First-principles data

Crystal & Symmetry & experiment & Method & Result \\
\hline
LiY$_4$CuO$_8$ & Cmmm, #65 & - & r²SCAN with spin–orbit coupling & spin-splitting energy ΔE (VB) 0.00 meV; valence-band spin-splitting constant 0.00 eV Å; spin splitting of the conduction band 0.00 meV; spin-splitting coefficient α for conduction electrons 0.00 eV Å \\
ZnPtPuO$_6$ & P$\bar{3}$1c, #163 & - & r²SCAN & effective mass of electrons 41.00 m₀ \\
Rb2PbI2F2 & I4/mmm & - & r²SCAN+rVV10 & iodine electric field gradient (V$_{zz}$) 15.7 ×10²¹ V/m²; EFG asymmetry parameter η at the I site 0.00; magnitude of the I quadrupole coupling constant 261 MHz; highest pure quadrupole resonance frequency of iodine 78.3 MHz; fluorine electric field gradient (V$_{zz}$) 4.65 ×10²¹ V/m²; EFG asymmetry parameter η at the F site 0.40 \\
Ba$_2$Sr$_3$Au$_2$ & C2/m, #12 & - & r²SCAN & Fermi-level density of states g(E$_F$) in the presence of SOC 0.73 per eV per atom \\
Gd$_2$HgPb$_3$ & Cmmm, #65 & - & r²SCAN & gadolinium 5d occupation number per atom 2.3; centre of gravity of the occupied Gd 5d states with respect to the Fermi energy -2.09 eV; gadolinium 4f occupation number per atom 7.0; centre of gravity of the occupied Gd 4f states with respect to the Fermi energy -5.81 eV; mercury 5d occupation number per atom 9.9; centre of gravity of the occupied Hg 5d states with respect to the Fermi energy -7.49 eV \\
Cd(H$_2$PO$_3$)$_2$·H$_2$O & P$\bar{1}$, #2 & - & r²SCAN+rVV10 & single-crystal elastic constant C11 115 GPa; single-crystal elastic constant C12 28.7 GPa; single-crystal elastic constant C13 24.4 GPa; single-crystal elastic constant C22 43.4 GPa; single-crystal elastic constant C23 18.3 GPa; single-crystal elastic constant C33 70.2 GPa \\
C$_2$H$_5$N$_3$NaO$_4$PS & P$\bar{1}$, #2 & - & r²SCAN+rVV10 & single-crystal elastic constant C44 9.2 GPa; single-crystal elastic constant C55 6.7 GPa; single-crystal elastic constant C66 14.2 GPa; single-crystal elastic constant C14 4.2 GPa; single-crystal elastic constant C15 -2.0 GPa; single-crystal elastic constant C16 -7.7 GPa \\
TmIn & Pm$\bar{3}$m, #221 & volume = 26.14 Å³/atom (diffraction) & r²SCAN & V/N 25.2 A^3/atom \\
Au$_3$Sb & Pnma, #62 & - & r²SCAN & V/N 20.8 A^3/atom \\
Sr2Zn4In3Ge & P-4m2 & - & r²SCAN & V/N 23.1 A^3/atom \\
Zn$_2$RhO$_4$ & P4$_1$22, #91 & - & r²SCAN & volume dependence of the magnetic moment, ∂ln m/∂ln V 0.06; hydrostatic bulk modulus 178 GPa \\
TlCuF$_4$ & I4/mcm, #140 & - & r²SCAN & magnetisation μ$_{0M}$ 0.087 T; degree of spin polarisation at the Fermi energy -22 % \\
Re$_4$Si$_7$ & Cm, #8 & - & r²SCAN & rhenium 5d occupation number per atom 6.3; normalized first moment of the occupied Re 5d projected density of states about the VBM -3.43 eV; silicon 3p occupation number per atom 2.7; normalized first moment of the occupied Si 3p projected density of states about the VBM -5.16 eV \\
Nb5Au2 & I4/mmm & - & r²SCAN & unscreened plasma frequency 4.99 eV; rms electron group velocity at E$_F$ 4.35 ×10⁵ m/s; figure of merit ρ$_{0λ}$ 9.23 ×10⁻¹⁶ Ω m²; ω$_p$,min 3.39 eV; max. plasma freq. 5.62 eV; product of resistivity and electron mean free path along the most favourable axis 7.31 ×10⁻¹⁶ Ω m² \\
Ir$_2$VGa & I4/mmm, #139 & - & r²SCAN & magnitude of the Ga quadrupole coupling constant 4.69 MHz; highest pure quadrupole resonance frequency of gallium 2.34 MHz \\
Sr$_2$Zn$_4$Sn$_3$Bi & P$\bar{4}$m2, #115 & - & r²SCAN & bismuth 6s occupation number per atom 1.9; centre of gravity of the occupied Bi 6s states with respect to the Fermi energy -11.34 eV; bismuth 6p occupation number per atom 3.9; centre of gravity of the occupied Bi 6p states with respect to the Fermi energy -3.38 eV \\
NpO$_2$Br & P2$_1$/m, #11 & - & r²SCAN+rVV10 & V/N 20.3 A^3/atom \\
SrAcZn$_2$ & Fm$\bar{3}$m, #225 & - & r²SCAN & lightness in the CIE L*a*b* color space 83; redness (a*) 0.00; b* -9; metric chroma C*$_{ab}$ 9 \\
Ba$_2$Mg$_2$GeSi & P4mm, #99 & - & r²SCAN & reflection dip wavelength λ$_{dip}$ 430 nm; reflectivity at the dip wavelength 46 % \\
Nd4MnOSe6 & P63mc & - & r²SCAN & largest local spin moment inside an atomic sphere, neglecting 4f moments 4.34 μB; average spin splitting in the highest 1 eV of occupied states 0.016 eV; average spin splitting in the lowest 1 eV of unoccupied states 0.011 eV; altermagnetic stabilisation energy, min E$_{other}$ − min E$_{AM}$ 0.0 meV per magnetic atom \\
hexagonal Y$_2$Co$_{17}$ & - & saturation magnetisation = 1.26 T (hexagonal, 298 K) & r²SCAN & magnetisation μ$_{0M}$ 1.39 T; degree of spin polarisation at the Fermi energy -67 % \\
CaAsO3 & Cmcm & - & HSE06 & theoretical bandgap 0.00 eV \\
Zr$_2$PtZn$_{16}$ & R3m, #160 & - & r²SCAN & unscreened plasma frequency 3.65 eV; rms electron group velocity at E$_F$ 5.19 ×10⁵ m/s; figure of merit ρ$_{0λ}$ 20.3 ×10⁻¹⁶ Ω m²; ω$_p$,min 3.51 eV; max. plasma freq. 3.71 eV; product of resistivity and electron mean free path along the most favourable axis 19.1 ×10⁻¹⁶ Ω m² \\
Sr$_2$Pt$_8$As & Amm2, #38 & - & r²SCAN & strontium electric field gradient (V$_{zz}$) 3.01 ×10²¹ V/m²; EFG asymmetry parameter η at the Sr site 0.89; magnitude of the Sr quadrupole coupling constant 22.2 MHz; highest pure quadrupole resonance frequency of strontium 3.45 MHz; arsenic electric field gradient (V$_{zz}$) 5.60 ×10²¹ V/m²; EFG asymmetry parameter η at the As site 0.79 \\